Computed values

1. Pb2Ba2Sb2O (space group I4/mmm): DFT-LDA electronic density of states near the Fermi level (within about 0.2 eV) 0.185 states/eV per atom
2. copper zinc tin sulphide (Cu2ZnSnS4) (space group I-42m), +1.5% uniaxial strain along [110]: HSE03 computed VBM–CBM gap 1.05 eV
3. Ru2B3 (space group P63/mmc), at 5 GPa: r²SCAN-L cell volume per atom 9.3 A^3/atom; vs observed: Ru2B3 (P63/mmc) at ambient pressure: volume = 9.36 Å³/atom (diffraction)
4. FeKO6I (space group P312), at 5 GPa: rMGGAC magnetic moment 0.22 μ_B/atom
5. NiVSi (space group Pnma), -2% biaxial strain in the (010) plane: rMS-RPBEl computed VBM–CBM gap 0.00 eV
6. Zr5FeZn4 (space group P4/mmm): DFT-LDA wavenumber of the lowest-lying optical phonon at the Brillouin zone centre (negative if imaginary) 35.66 cm^-1
7. A15 V3Ge (space group Pm-3n): DFT (PBEsol) wavenumber of the lowest-lying optical phonon at the Brillouin zone centre (negative if imaginary) 129.6 cm^-1
8. AlB4N5 (space group I-4m2): GFN1-xTB (tight binding) bulk modulus K 297 GPa
9. SnPbCu2SeTe3 (space group Ama2): HSE06 hybrid DFT computed Eg (direct) 1.233 eV
10. Co7Cr (space group P-6m2): MEAM (force field) Voigt–Reuss–Hill shear modulus 75.52 GPa, modulus of elasticity (Hill average) 201.3 GPa, c11 315.4 GPa, c12 154.0 GPa, c13 140.6 GPa, c33 304.6 GPa
11. CdSnS (space group P3m1), -1.2% biaxial strain in the (0001) plane: DFT (PBEsol) cell volume per atom 22.7 A^3/atom
12. W2ZnY2Pb2O12 (space group R-3), +1% biaxial strain in the (0001) plane: SevenNet-l3i5 (machine-learned potential) energy relative to the unstrained structure 2.001 meV/atom, ⟨σ∥⟩ (tension positive) 2.377 GPa